| compound | space group | case | theory | theoretical minimum vertical band gap [eV] | measured |
|---|---|---|---|---|---|
| GeBi2Se2Te2 | - | nanosheet | rVV10 | 0.572 | - |
| rhombohedral Ag2TaNbO6 | R3 | +1% (0001) biaxial strain | HSE06@PBE | 3.922 | - |
| tetragonal La2YAlO6 | P4/mmm | - | DFT (LDA) | 1.585 | - |
| 3C-silicon carbide | F-43m | +1% (001) biaxial strain | GFN1-xTB (tight binding) | 3.809 | unstrained SiC (cubic, F-43m): smallest direct gap = 6.0 eV (300 K) |
| triclinic CHfSiO6 | P1 | +3% (100) biaxial strain, out-of-plane dimension fixed | HSE06@PBE | 6.593 | - |
| trigonal In8Te3Se3S2 | P3m1 | - | HSE06@PBE | 0.569 | - |
| tetragonal zirconium titanate | I-4m2 | +1.6% (001) biaxial strain, out-of-plane dimension fixed | hybrid DFT (HSE06) | 3.767 | unstrained ZrTiO4 (alloy, Pbcn): band gap = 3.65 eV (diffuse reflectance at room temperature) |
| orthorhombic Ge2SiN4 | Imma | [001], [100] shear strain component = +3.6% | DFT (PBE) | 2.307 | - |
| trigonal ScInAl2N4 | P3m1 | - | DFT (LDA) | 1.668 | - |
| tetragonal titanium dioxide | P4_2/mnm | constrained to the SnO2 lattice | DFT (r2SCAN) | 1.868 | unstrained TiO2 (rutile, P42/mnm): smallest direct gap = 3.2 eV |
| cubic KLaHfTiO6 | F-43m | - | RPBE | 2.432 | - |
| MgSiN2 | R3m | - | GW (G₀W₀@PBE) | 3.183 | MgSiN2 (Pna21): smallest direct gap = 6.35 eV (film, optical transmittance) |